Simulation summary

PBE0@PBE run on In2Al2PAs3 (space group Cm), (010) facet, 6.2 Å thick finished: electron affinity = 4.31 eV
PBE run on tetragonal TiH2, (101) facet, 12.6 Å thick (remark: doubtful: it includes the strain energy of another functional's geometry) finished: surface energy = 1.23 J/m²
r²SCAN run on rutile (TiO2), (100) facet, 6.9 Å thick finished: electron affinity = 5.64 eV [experiment: TiO2 (rutile, P42/mnm): electron affinity 4 eV (single crystal, vacuum-reduced n-type, derived using Au work function 4.9 eV, Au Schottky barrier height)]
LDA run on PdNiSi (space group P3m1), (11-20) facet, 5.9 Å thick finished: density of states within about 0.2 eV of the Fermi level = 0.549 states/eV per atom
PBEsol run on Sn2GeSTe2 (space group P3m1), (11-20) surface, 8.4 Å film finished: ionization potential = 4.64 eV
WC run on zinc-blende AlAs (space group F-43m), (110) surface, 16.2 Å film (remark: doubtful: it includes the strain energy of another functional's geometry) finished: surface energy = 0.80 J/m²
r²SCAN run on SrCaCd4Sb4 (space group C2/m) finished: mean distance from Ca to its 6 nearest neighbours = 3.303 Å, mean distance from Sr to its 6 nearest neighbours = 3.342 Å
r²SCAN+SOC run on CrB-type NbB (space group Cmcm), N substituting for B, 1 in 14 (remark: doubtful: it includes the strain energy of another functional's geometry) finished: substitution energy = 1.84 eV
PBE run on LaMnFeGe2 (space group I-4m2), (100) facet, 6.2 Å thick (remark: doubtful) finished: spin polarisation near the Fermi level = -17.06 %
MACE-MPA-0+D3(BJ) (machine-learned potential) run on HfTiSn2O8 (space group Imm2) finished: formation energy = -2.67 eV per atom
HSE06 run on ScYN2 (space group C2) finished: calculated band gap = 1.03 eV
PBE run on PdPtSbSn (space group P3m1), (11-20) facet, 8.2 Å thick finished: work function = 4.67 eV
PBEsol run on A-type Ce2O3 finished: largest spin moment on one atom = 0.888 μB
PBE0@PBE run on GaN, (10-10) film, about 8 Å thick, with Al for the outermost Ga finished: ionization potential = 6.71 eV
HSE06 run on rhombohedral LaAlO3 (space group R-3c), Cd incorporated on the Al sublattice, 1 out of 8 finished: calculated widest gap near the Fermi level = 5.323 eV, calculated gap between filled and empty levels = 0.000 eV, net spin moment of the cell = 1 μB, largest spin moment on one atom = 0.100 μB [experiment: undoped LaAlO3 (rhombohedral perovskite, R-3c): band gap 5.5 eV (single crystal, 300 K, VUV optical absorption)]
SevenNet-l3i5 (machine-learned potential) run on tetragonal Pt2Si, neutral Pt vacancy, in the silicon-rich limit, using a cell of 24 atoms (remark: doubtful) finished: formation energy = 0.02 eV